First-principles data

rhombohedral B<sub>2</sub>CV<sub>6</sub> in R-3 by PBEsol -> E<sub>form</sub> -0.29 eV atom⁻¹
orthorhombic FePd<sub>5</sub> in Cmmm, (010)-oriented surface, 5.7 Å thin film by HSE06 -> net magnetic moment μ 0.94 μB per atom
monoclinic CsHgFCl<sub>2</sub> in P2<sub>1</sub>/m, (010)-oriented surface, 9.0 Å thin film by LDA (remark: doubtful: the cells may differ in a second way, such as a distortion that only some of them made, so their differences needn't come from the stated change) -> valence band maximum below the vacuum level 6.32 eV
tetragonal Co<sub>2</sub>B in I4/mcm, (100)-oriented surface, 9.8 Å thin film by HISS -> net magnetic moment μ 1.00 μB per atom
Y3Co in Pnma by r2SCAN -> theoretical bandgap energy 0.00 eV; vs expt.: band gap = 0 eV (a metal, no gap)
monoclinic La<sub>2</sub>AuGe in P2<sub>1</sub>/m, neutral V<sub>Ge</sub>, supercell size: 32 atoms, reference: pure elements by r2SCAN -> formation energy E<sub>f</sub> 2.30 eV
YAgSn2S4 in P2/m by MACE-MPA-0 (machine-learned potential) -> bulk modulus K 61 GPa
rhombohedral HoOF in R-3m, (0001)-oriented surface, 6.3 Å thin film by PBEsol -> surface energy per unit area 1.13 J/m^2
hexagonal Hf<sub>4</sub>SiN<sub>3</sub> in P6<sub>3</sub>/mmc, neutral V<sub>Hf</sub> (6-fold site), supercell size: 48 atoms, reference: pure elements by HSE06 (remark: doubtful: it includes the strain energy of another functional's geometry) -> formation energy E<sub>f</sub> 1.72 eV
monoclinic Hg<sub>2</sub>ZnSeTe<sub>2</sub> in Cm by HSE06 -> theoretical minimum direct energy gap 0.471 eV
tetragonal CsKPdH<sub>4</sub> in I-4m2, neutral H<sub>i</sub>, 56-site supercell by PBEsol -> theoretical HOMO-LUMO gap 0.715 eV
tetragonal BaIrRhB<sub>2</sub> in I-4m2, (100)-oriented surface, 7.8 Å thin film by PBEsol -> density of states within about 0.2 eV of the Fermi energy 0.346 states/eV per atom
Ruddlesden–Popper NaLaTiO<sub>4</sub>, (100)-oriented surface, 3.7 Å thin film by HSE12s -> theoretical minimum direct energy gap 5.430 eV
AlSb in P42/mnm by r2SCAN -> volume per atom 31.0 Å³/atom; vs expt.: AlSb (F-43m): volume = 28.86 Å³/atom (diffraction)
Mg14AlSn in P312, neutral Mg vacancy (next to 2 Al and 10 Mg), 48-atom cell, from the pure elements by HSE06 (remark: doubtful: it includes the strain energy of another functional's geometry) -> formation energy E<sub>f</sub> 0.66 eV
monoclinic Na<sub>5</sub>InS<sub>4</sub> in P2<sub>1</sub>/m, neutral S<sub>i</sub>, 40-site supercell by DD-r2SCANH -> theoretical largest energy gap near the Fermi level 3.916 eV, theoretical HOMO-LUMO gap 3.916 eV
trigonal Ge<sub>3</sub>Si<sub>2</sub>C in P3m1, neutral C<sub>Ge</sub> (next to 3 Ge and 1 Si), 24-site supercell by LDA -> density of states within about 0.4 eV of the Fermi energy 0.129 states/eV per atom
Ti2TaB6 in P-31m, neutral H interstitial, 27-atom cell by LDA -> density of states within about 0.4 eV of the Fermi energy 0.234 states/eV per atom
rhombohedral GeSi<sub>7</sub> in R-3m, Sb<sub>Si</sub> (next to 6 Si), 1-in-28 replacement by HSE06 (remark: doubtful: it includes the strain energy of another functional's geometry) -> substitution energy 0.14 eV
W4Rh5Zn in P4/mmm, (110) surface, 3.9 Å film by HSE06 (remark: doubtful: it includes the strain energy of another functional's geometry) -> surface energy per unit area 2.89 J/m^2
tetragonal Sc<sub>5</sub>GeTe<sub>4</sub> in I4/m, (100)-oriented surface, 9.1 Å thin film by PBEsol -> work function 3.39 eV
AsP in C2/m, sheet, 5 layers by rVV10 -> mean NN distance 2.348 Å, vertical height h between the lowest and highest atoms 17.97 Å, average interlayer spacing 4.138 Å
monoclinic SrSnS<sub>2</sub> in P2<sub>1</sub>/m, (100)-oriented surface, 12.6 Å thin film by HSE06 -> surface energy per unit area 0.35 J/m^2
rhombohedral Ag<sub>4</sub>Co<sub>3</sub>IrTe<sub>8</sub> in R-3m by MACE-MPA-0 (machine-learned potential) (remark: doubtful: the cell and its end members may not have kept one structure) -> energy of mixing ΔE<sub>mix</sub> (reference states: AgIrTe<sub>2</sub> and AgCoTe<sub>2</sub>, both in space group R-3m) 12.80 meV atom⁻¹